Calculated properties

HfZr3Pt2N2 in P3m1 by r2SCAN → theoretical electronic band gap 0.00 eV
Sc2HfGaC in P4/mmm by PET-OMAD-S (machine-learned potential) (remark: without LO-TO splitting) → top zone-centre optical mode 556 cm-1
Co2FeSi in Fm-3m, -3.6% uniaxial strain along [001] by HSEsol → net magnetization 1.50 μB/atom; vs experiment: unstrained Co2FeSi (L2_1 Heusler, Fm-3m): saturation moment per atom = 1.492 μB (5 K, SQUID magnetometry)
GaSc2Al3N6 in P3m1 by PBEsol → theoretical Eg^dir 1.363 eV
Sr2SbH in P4/nmm by HSE12 → theoretical electronic band gap 1.64 eV
Ni3AgAu2In6 in R-3, (0001) plane strained biaxially by +3% by HSE06 → theoretical electronic band gap 0.00 eV
ordered SnS0.4Te0.6 in Cm, (001) plane strained biaxially by +1% by SevenNet-0 (machine-learned potential) (remark: doubtful: it relaxed to a cell whose proportions differ from the given one's by over 8%) → E(ε) − E(0) -3.738 meV atom⁻¹, mean in-plane stress (negative in compression) 0.423 GPa
Hf2VMoGa2 in P-4m2 by r2SCAN (remark: without LO-TO splitting) → top zone-centre optical mode 274 cm-1
VSeBr in P21/m, at 2 GPa by revTPSS → largest local magnetic moment (spin contribution) 1.921 Bohr magnetons
ordered HfIn0.5Ga0.5 in Amm2 by N12 → V/N 19.7 Å3/atom
ordered TiSi0.5Sn0.5 in I-4m2, fixed Ti2AlSn cell by r2SCAN → ρ(300 K) 55.9 μΩ cm
L12 Ni3Sn, under uniaxial strain of +1.6% in the [001] direction by PBEsol (remark: without LO-TO splitting) → top zone-centre optical mode 262 cm-1
ScCoNiB2 in I-4m2, fixed YCoNiB2 cell by PBEsol → average DOS within approximately ±0.2 eV of the Fermi level 0.473 states/eV per atom, direction-averaged ωp 4.655 eV, intraband plasma energy for polarisation parallel to the basal plane 4.018 eV, free-carrier plasma energy in the c direction 5.719 eV, direction-averaged ρλ 10.79 10⁻¹⁶ Ω m², resistivity–mean free path product in the basal plane 14.34 10⁻¹⁶ Ω m²
Ge3S5Se in Cm, (001) plane strained biaxially by +2% by r2SCAN+rVV10 → unit-cell parameter a 13.59 Å, b lattice parameter 3.515 Å, unit-cell parameter c 8.326 Å, crystal density 4.034 g cm⁻³, average nearest-neighbor distance 2.396 Å, d_min(Se–first shell) 2.509 Å
Sr4OSe3 in R-3m by GW (G0W0 from r2SCAN) → theoretical electronic band gap 3.58 eV
Au2Pd2SnSb in I4mm by SevenNet-l3i5 (machine-learned potential) (remark: without LO-TO splitting) → top zone-centre optical mode 147 cm-1
TiVMoSnS8 in P2/m by r2SCAN+D3(BJ) (remark: doubtful: the cell and its end members may not have kept one structure) → alloy formation enthalpy from the P2/m parent compounds TiV2SnS8 and TiMo2SnS8 2.872 meV atom⁻¹
PdNi2InSb in P3m1 by HSE06 → V/N 16.3 Å3/atom
AuGeP in P3m1 by optB86b-vdW → V/N 17.9 Å3/atom
Cu2CrBr6 in R-3 by HLE17 → net magnetization 0.45 μB/atom
SnBrI3 in P2_1, external pressure of 3 GPa by PET-OMAD-S+D3(BJ) (machine-learned potential) (remark: without LO-TO splitting) → top zone-centre optical mode 263 cm-1
Zr3CN2 in P-3m1 by PBEsol → average DOS within approximately ±0.2 eV of the Fermi level 0.303 states/eV per atom, polycrystalline shear modulus in the Voigt-Reuss-Hill approximation 169.2 GPa, Young's modulus (Voigt–Reuss–Hill average) 416.0 GPa, single-crystal elastic constant C11 475.0 GPa, single-crystal elastic constant C12 137.5 GPa, single-crystal elastic constant C13 159.8 GPa
RbCdP in P6_3/mmc by vdW-DF → formation energy -0.47 eV/atom
LiNbO3-type ZnGeO3 in R3c, under uniaxial strain of +2% in the [11-20] direction by r2SCAN → average lateral strain -0.559 %
ZnIn4N4S in R3m, (0001) plane strained biaxially by +2% by r2SCAN → wavenumber of the lowest-lying optical phonon at the Brillouin zone centre (negative if imaginary) 44.94 cm-1
ordered Cs0.5Rb0.25K0.25I in Cmmm by LDA → bulk modulus 19 GPa
CaTa2O6 in P4/mmm by HSE06 (remark: without LO-TO splitting) → top zone-centre optical mode 934 cm-1
CsNa2Sb in Fm-3m by AM05 → directionally averaged hole effective mass (harmonic mean) 0.199 m_0, polycrystalline shear modulus in the Voigt-Reuss-Hill approximation 8.31 GPa, Young's modulus (Voigt–Reuss–Hill average) 21.53 GPa, single-crystal elastic constant C11 35.64 GPa, single-crystal elastic constant C12 8.47 GPa
Sc2Ag3 in I4/mmm, at 7.5 GPa by HSE06 → V/N 18.1 Å3/atom
Zn2SiO4 in I-42m, external pressure of 3 GPa by r2SCAN → unit-cell parameter a 4.698 Å, unit-cell parameter c 7.628 Å, crystal density 4.396 g cm⁻³, average nearest-neighbor distance 1.722 Å, d_min(Si–first shell) 1.628 Å, longest center-to-vertex distance in the Si coordination polyhedron 1.628 Å; vs experiment: Zn2SiO4 (willemite, R-3) at ambient pressure: density = 3.9 g/cm³
HgZn5Te6 in P3m1 by PBE0 → theoretical electronic band gap 1.99 eV
PbNb2O6 in C2/m by r2SCAN → wavenumber of the lowest-lying optical phonon at the Brillouin zone centre (negative if imaginary) 51.16 cm-1